First-principles data

HISS predicts that a 2D sheet of In2TeSe (space group Cm) (2-layer) has an electron effective mass of 0.35 m_e.
MACE-MPA-0 (machine-learned potential) gives ZrPdSn (space group Pnma) (remark: doubtful: it relaxed to a cell whose proportions differ from the given one's by over 8%) a volume of 19.2 Å³/atom. When ZrPdSn (F-43m) is measured, the volume is 21.05 Å³/atom (diffraction).
DFT (PBEsol) predicts that a CrCo3(111) slab (space group Pm-3m) (4.0 Å slab) (remark: doubtful) has an average nearest-neighbour interatomic distance of 2.320 Å, an extent of the slab's atomic coordinates along the surface normal of 1.913 Å and a shortest interatomic distance of 2.320 Å.
SevenNet-0+D3(BJ) (machine-learned potential) gives a neutral vacant P site (VP) in Sr2CuP2O8 (space group C2/m) (26-atom supercell, elemental reference states) (remark: not the ground state) a formation enthalpy of 11.94 eV.
mBEEF predicts that a neutral vacant In site (VIn) (site 1 of 5) in In5AlN5As (space group P1) (24-atom supercell, elemental reference states) (remark: doubtful: it includes the strain energy of another functional's geometry) has a formation enthalpy of 1.58 eV.
HSE06 hybrid DFT predicts that a Mg3MoN4(100) slab (space group C2/m) (9.0 Å slab) has a CBM depth below vacuum of 2.00 eV.
HSE06 hybrid DFT predicts that a Co3Pt(100) slab (space group I4/mmm) (9.0 Å slab) (remark: doubtful: the cells may be in different spin or electronic states, so their differences needn't come from the stated change) has an E_vac − EF of 4.43 eV.
rVV10 predicts that PtTeSe3S (space group P1) has a volume of 24.9 Å³/atom.
r2SCAN meta-GGA gives Ca4SnGeTe6 (space group C2/m) a volume of 31.8 Å³/atom.
DFT-LDA gives Sb substituting for Al in TiCu2Al (space group Fm-3m) (1 in 8) a density of states within about 0.4 eV of the Fermi energy of 0.515 states/eV per atom.
CAM-B3LYP predicts that Na2MgCoF6 (space group R3) has a Debye temperature derived from elastic moduli of 479.6 K.
r²SCAN+rVV10 gives In4Hf3O12 (space group P1) a strong-absorption onset (α = 10 μm⁻¹) of 4.550 eV, a power reflection coefficient at 589 nm of 12.95 %, a n(589 nm) of 2.124, a 589 nm extinction coefficient of 0.000, a n(193 nm) of 2.451 and a 193 nm extinction coefficient of 0.799.
r2SCAN meta-GGA predicts that Pb substituting for Mg in MgFe2 (space group Fd-3m) (1 in 8) has a density of states within about 0.4 eV of the Fermi energy of 0.737 states/eV per atom, a spin polarisation of the electronic states near the Fermi level of -51.35 %, a M_tot per cell of 40.31 μ_B and a max. atomic spin moment ms of 2.765 μ_B.
BLYP gives a neutral Ca vacancy (11-fold site) in Ca4Ag3Bi8 (space group P-4m2) (30-atom cell) a density of states within about 0.4 eV of the Fermi energy of 0.509 states/eV per atom.
r2SCAN meta-GGA gives a Cl-on-O substitution (ClO) (next to 2 Cd, 2 Mg and 2 Zn) in MgCdZn2O4 (space group Cmmm) (1 of 16 replaced) a computed widest DOS gap near the Fermi level EF of 1.216 eV and a computed electronic gap between occupied and empty levels of 0.000 eV.
r2SCAN meta-GGA predicts that a Bi-on-Ge substitution (BiGe) in Sr3GeO (space group Imma) (1 of 8 replaced) has a computed widest DOS gap near the Fermi level EF of 0.434 eV and a computed electronic gap between occupied and empty levels of 0.000 eV.
vdW-DF3-opt1 gives a SrGaBi(010) slab (space group Pnma) (9.7 Å slab) (remark: doubtful: the gap is so narrow that the bands may be crossed or inverted) a computed minimum direct band gap of 0.158 eV.
LAK gives IrPdGe2 (space group Pmn21) a density of states within about 0.4 eV of the Fermi energy of 0.193 states/eV per atom.
DFT (PBEsol) predicts that ZrTi5Co4Si6 (space group Amm2) has a volume of 13.6 Å³/atom.
optB88-vdW predicts that a (11-20) film of TaWC2 (about 7 Å thick) has an E_vac − EF of 4.68 eV.
r2SCAN meta-GGA predicts that a W-on-Ta substitution (WTa) in gallium tantalate (space group I41md) (1 of 8 replaced) has a M_tot per cell of 1 μ_B.
HSE06 hybrid DFT gives a CdZn4O5(100) slab (space group I-4) (11.0 Å slab) a computed minimum direct band gap of 2.152 eV.
DFT (PBEsol) predicts that Sr substituting for Na in NaHf2N3 (space group P-3m1) (1 in 4) has a substitution energy E_sub of -0.81 eV.
DFT (PBEsol) predicts that a V4Cr(10-11) slab (space group R-3m) (6.9 Å slab) has a surface energy of 3.16 J m⁻².
RS-DDH predicts that a neutral vacant Se site (VSe) (site 4 of 4) in BaGe3Se4 (space group Pm) (32-atom simulation cell) has a computed widest DOS gap near the Fermi level EF of 0.724 eV and a computed electronic gap between occupied and empty levels of 0.724 eV.
DFT-LDA predicts that Nb2Ru (space group P-3m1) (remark: doubtful: it includes the strain energy of another functional's geometry) has a heat of formation of -0.18 eV/atom.
SG4 gives MoP2 (space group Cmc21) a density of states within about 0.4 eV of the Fermi energy of 0.182 states/eV per atom.
SevenNet-l3i5 (machine-learned potential) predicts that a neutral vacant Y site (VY) in YZr2Zn (space group P4mm) (32-atom supercell, elemental reference states) has a formation enthalpy of 1.69 eV.
HSE06 hybrid DFT gives an In-on-Al substitution (InAl) (next to 1 N) in Al8C3N4 (space group R-3m) (1 of 24 replaced) (remark: doubtful: it includes the strain energy of another functional's geometry) a substitution energy E_sub of 3.02 eV.
PET-MAD-S 1.6 (machine-learned potential) gives SrAgBiSe3 (space group P21/m) a lowest zone-center optical phonon frequency (negative if imaginary) of 33.98 1/cm.
DFT-LDA gives an As-on-Se substitution (AsSe) (site 1 of 3) in Ag3BiSe4 (space group Pmn21) (1 of 16 replaced) (remark: doubtful: it includes the strain energy of another functional's geometry) a substitution energy E_sub of 0.60 eV.
HISS gives a (100)-cut slab of Co3PtNi2 (slab thickness of about 11 Å, surface indexed in the ordered cell) a net magnetic moment μ of 1.34 μ_B/atom.